Compound; Symmetry; Case; Functional; Remark; Result; measured
Cs2K2CdP2; R-3m, rhombohedral; -; PBEsol; doubtful; ε(0) 8.7; -
Mn3FeZn2Al2; Fmmm, orthorhombic; -; r2SCAN-L; doubtful: it includes the strain energy of another functional's geometry; mixing enthalpy with respect to P4/mmm Fe2ZnAl and P4/mmm Mn2ZnAl -9.650 meV per atom; -
La2Sc2Ge2N; I4/mmm, tetragonal; -; N12; doubtful: it includes the strain energy of another functional's geometry; E_f -1.14 eV/atom; -
D022 titanium trialuminide; I4/mmm, tetragonal; Pt substitutional on Al (site 2 of 2), 1 out of 27; PET-MAD-S 1.6 (machine-learned potential); -; substitution energy -1.17 eV; -
(110) VMn2Co surface; Fm-3m, cubic; 8.0 Å thin film; MS-PBEl; doubtful: it includes the strain energy of another functional's geometry; surface energy γ 2.23 J/m²; -
ordered SnS1.5Te0.5; Pmc21, orthorhombic; -; TM; doubtful: it includes the strain energy of another functional's geometry; E_f -0.43 eV/atom; -
ordered CsK0.5Rb0.5HgTe; P4222, tetragonal; -; HSE06; -; "theoretical density 5.040 g/cc; average nearest-neighbor distance ⟨d_NN⟩ 3.772 Å; a-axis length 8.823 Å; lattice parameter c 8.860 Å; average distance from Rb to its 8 nearest neighbors 3.722 Å; average distance from K to its 8 nearest neighbors 3.828 Å"; -
RuAgBi2O6; R3, rhombohedral; neutral interstitial Cu atom, 30-atom simulation cell, with respect to the elemental phases; r2SCAN+rVV10; -; E_form 0.95 eV; -
barium indate; Ima2, orthorhombic; P substitutional on O (site 2 of 3), 1 out of 20; LDA; -; computed E_LUMO − E_HOMO 0.185 eV; -
A15 V3Au; Pm-3n; Na substituting for Au, 1 in 8; r2SCAN; -; substitution energy 4.53 eV; -
Mg2Ir2Si; P4/mbm, tetragonal; neutral Si vacancy, 40-atom simulation cell, with respect to the elemental phases; PET-MAD-S 1.6 (machine-learned potential); -; E_form 3.28 eV; -
AgIrAu10; P-1, triclinic; -; HSE06; -; E_f 0.11 eV/atom; -
SnGeSSe3; Cm; -; rVV10; -; E_f -0.22 eV/atom; -
Li2HfBr6; P-31m, trigonal; freestanding sheet, layer number N = 1; HSE06+D3; -; cleavage energy E_cl 0.14 J/m²; -
WOBr2I2; C2/m, monoclinic; Te substitutional on Br, 1 out of 10; rVV10; -; mean density of states in a window of roughly ±0.4 eV centred on E_F 0.373 states/eV per atom; -
VMnIr2; P4/mmm; neutral Ir vacancy, 32-atom cell, from the pure elements; r2SCAN+rVV10; doubtful: it includes the strain energy of another functional's geometry; E_form 2.92 eV; -
tin sesquioxide; R-3, rhombohedral; -; HSE06+BSE; -; "reflectance at 589 nm 17.44 %; real part of the complex refractive index at 589 nm 2.434"; -
Cd4Hg2S3Se3; Pmm2, orthorhombic; I substitutional on Se (site 1 of 3), 1 out of 6; HSE06; -; "computed max. energy gap near E_F 0.798 eV; computed E_LUMO − E_HOMO 0.000 eV"; -
AgTl3Te2; P21/c, monoclinic; -; PET-OMAD-S (machine-learned potential); -; V/N 29.6 Å^3/atom; volume 30.15 Å³/atom (diffraction)
(001) SrPdSi surface; P213, cubic; 6.5 Å thin film; vdW-DF; -; work function 2.94 eV; -
TaPd6Cu5; -; (010)-oriented film, ~12 Å thick ({110} of the parent tetragonal lattice); PBEsol; -; mean density of states in a window of roughly ±0.2 eV centred on E_F 0.328 states/eV per atom; -
Ba4PdCuZn2; P-6m2, hexagonal; Ga substitutional on Zn (next to 3 Pd), 1 out of 8; vdW-DF3-opt1; doubtful: it includes the strain energy of another functional's geometry; substitution energy -0.35 eV; -
ordered Zn0.5Cd0.5Te; R3m, rhombohedral; Sb substitutional on Zn, 1 out of 7; r2SCAN; -; "a-axis length 4.527 Å; lattice parameter c 22.04 Å; mean dopant-site bond length (CN = 4) 3.085 Å; per-atom volume change ΔV/V_0 2.461 %"; -
ilmenite-type MgGeO3; R-3; Pb substituting for Mg, 1 in 8; r2SCAN; -; substitution energy 6.20 eV; -